Simulation summary

* Hg$_{2}$STe (P$\bar{4}$m2), biaxially strained by +1% in the (001) plane, cell otherwise fixed: DFT-PBEsol energy difference ΔE with respect to the unstrained lattice 1.930 meV atom⁻¹, mean in-plane normal stress in the tension-positive convention 1.008 GPa
* Sr$_{2}$SiCO$_{6}$ (R32): HSE06@PBE calculated E$_{g}$^dir 5.235 eV
* Sb$_{4}$Se$_{5}$S, two-dimensional (2D) nanosheet, +0.8% in-plane uniaxial strain perpendicular to the shortest lattice vector: DFT-r2SCAN EA 4.59 eV
* Cd$_{2}$ZnS$_{2}$Se (I$\bar{4}$m2), biaxial ε$_{∥}$ = -1%, (001) plane: PET-OMat-S (machine-learned potential) (remark: without LO-TO splitting) highest optical phonon frequency at Γ 285 1/cm
* cesium hexaiodotellurate (Fm$\bar{3}$m), +2% strain along [111], no Poisson relaxation: DFT-PBEsol orientationally averaged electronic relative permittivity ε$_{r}$,∞ 5.718, isotropically averaged refractive index n(λ → ∞) 2.391
* Y$_{2}$Sc$_{3}$N$_{5}$ (C2/m), +1.6% uniaxial strain parallel to [100]: DFT-PBEsol atomic volume 12.6 Å³ per atom
* BiSb3Se6 (R3m): SevenNet-l3i5+D3(BJ) (machine-learned potential) formation energy from the elements -0.31 eV/atom
* B$_{3}$PSb$_{2}$ (P3m1): GW (G0W0 from PBE) calculated bandgap 0.90 eV
* PtCo$_{7}$Ge$_{7}$Si (Cm), biaxial ε$_{∥}$ = -2%, (010) plane: PET-OMat-S (machine-learned potential) energy difference ΔE with respect to the unstrained lattice 4.593 meV atom⁻¹, mean in-plane normal stress in the tension-positive convention -2.491 GPa
* spinel silicon nitride, biaxial ε$_{∥}$ = -0.5%, (001) plane: DFT-PBE crystal density 3.971 g/cm³, average nearest-neighbor distance 1.811 Å, minimum first-shell coordination distance d$_{min}$ of Si 1.782 Å, longest Si–neighbour distance in the first coordination sphere 1.895 Å, ε$_{⊥}$ (normal to the (001) plane) 0.357 % [experiment: unstrained Si3N4 (γ, spinel, Fd-3m): density 4.03 g/cm³]
* WMo$_{3}$O$_{12}$ (Pm), biaxially strained by +1.5% in the (001) plane, cell otherwise fixed: DFT (LDA) hole conductivity effective mass (directional harmonic mean) 1.792 m_e
* molybdenum (Im$\bar{3}$m): revPBE single-crystal elastic constant C44 103.3 GPa, Hill-averaged Poisson ratio 0.300, longitudinal wave velocity of the polycrystalline aggregate 6.498 km s⁻¹, S-wave velocity of the polycrystalline material 3.473 km s⁻¹, Debye temperature from elastic wave velocities 458.2 K [experiment: C44 109 GPa (bcc, single crystal), Poisson's ratio 0.31 (293 K), longitudinal speed of sound 6.25 km/s (polycrystal, 295 K), transverse speed of sound 3505 m/s (293 K), Debye temperature 460 K (calorimetric, low-temperature specific heat)]
* ZrTaC$_{2}$ (R$\bar{3}$m), +2% uniaxial strain parallel to [0001]: DFT-PBE near-Fermi-level density of states (DOS, window half-width ≈ 0.2 eV) 0.282 states/eV per atom, mean Fermi velocity ⟨v$_{F}$⟩ 7.394 10⁵ m/s
* YScN$_{2}$ (Fd$\bar{3}$m): PET-OMat-S (machine-learned potential) S-wave velocity of the polycrystalline material 4.975 km s⁻¹, Debye temperature from elastic wave velocities 693.4 K
* CaPbCrNbO6 (F-43m), on the lattice of SrPbCrNbO6: DFT-PBE magnetic moment per atom 0.30 Bohr magnetons per atom
* InVP2Cl2 (Pm): DFT (LDA) maximum spin magnetic moment on a single atom 1.625 Bohr magnetons
* silicon carbide (P6$_{3}$/mmc), under an applied pressure of 8 GPa: DFT (LDA) atomic volume 12.1 Å³ per atom [experiment: SiC (R3m) at ambient pressure: volume 10.35 Å³/atom (diffraction)]
* Al2PAs (R3m), -0.75% uniaxial strain along [11-20]: HSE06@PBE calculated bandgap 2.03 eV
* CdHgS2 (P-4m2), -2.25% biaxial strain in the (001) plane: Stillinger-Weber (force field) atomic volume 24.4 Å³ per atom
* In$_{3}$P$_{2}$As (Imm2), +3% uniaxial strain parallel to [100]: DFT-PBE lattice parameter along the a axis 4.397 Å, length of lattice vector b 12.80 Å, c 5.934 Å, crystal density 4.785 g/cm³, average nearest-neighbor distance 2.600 Å, minimum first-shell coordination distance d$_{min}$ of P 2.584 Å
* CaMg$_{3}$H$_{8}$ (Immm), under an applied pressure of 3 GPa: PBE+D3(BJ) atomic volume 10.5 Å³ per atom
* tin(IV) chloride (P2/c): DFT (LDA) atomic volume 24.2 Å³ per atom
* InGaPAs (P-4m2), +0.75% biaxial strain in the (001) plane: DFT-PBEsol atomic volume 24.1 Å³ per atom
* Ca3In (Fm-3m), -1% biaxial strain in the (001) plane: DFT-r2SCAN crystal density 3.015 g/cm³, average nearest-neighbor distance 3.478 Å, minimum first-shell coordination distance d$_{min}$ of Ca 3.478 Å, longest Ca–neighbour distance in the first coordination sphere 3.478 Å, ε$_{⊥}$ (normal to the (001) plane) 1.292 %